Crystal	Symmetry	System	experiment	Theory	Theoretical band gap [eV]
copper(I) tetrabromoaluminate	I-4, no. 82	-	CuAlBr4 (P-42c): optical gap 4.39 eV (powder, diffuse reflectance onset)	evGW0@r2SCAN	4.7
AlAg	P-6m2	1 + 1 superlattice	-	GW (G0W0@PBEsol)	0.0
CaF2-type nickel disilicide	-	-	-	HISS	0.0
Pd1 Sb1 Yb1	F-43m, no. 216	-	-	HISS	0.0
Cr1 Fe1 Ga1 Ru1	F-43m, no. 216	-	-	r2SCAN+SOC	0.0
zinc-blende GaN	F-43m	-	band gap 3.3 eV (zincblende, 0 K, direct)	GLLB-SC	2.9
Cl2 I1 La1	P2$_1$/m, no. 11	-	-	HSE06	4.1
chalcopyrite AgGaS2	I-42d	-	band gap 2.67 eV	mTASK	2.3